At the r2SCAN+rVV10 level, C8H16CuN8Pt (P-1) shows a conduction-band effective mass of 27.00 m_e.

At the DFT (r2SCAN) level, CaTi2IrO8 (Cmmm) shows a conduction-band effective mass of 2.40 m_e.

At the DFT (r2SCAN) level, Cs2RbCd2F7 (I4/mmm) shows a conduction-band effective mass of 0.50 m_e.

According to DFT (r2SCAN), Ca5SiO4(AsO4)2 (P2_12_12_1) has a conduction-band effective mass of 0.54 m_e.

At the DFT (r2SCAN) level, KEuP3O9 (P-6c2) shows a conduction-band effective mass of 0.53 m_e.

According to DFT (r2SCAN), CuAu-type InGaP2 has a conduction-band effective mass of 0.12 m_e. As measured, InGaP2 (alloy, F-43m) has an electron mass of 0.092 m_e (film, optically detected cyclotron resonance).

According to DFT (r2SCAN), Li2Nb2SeS3 (P3m1) has a conduction-band effective mass of 0.63 m_e.

At the r2SCAN+rVV10 level, CsLuGeSe3 (P2_1/m) shows a conduction-band effective mass of 0.43 m_e.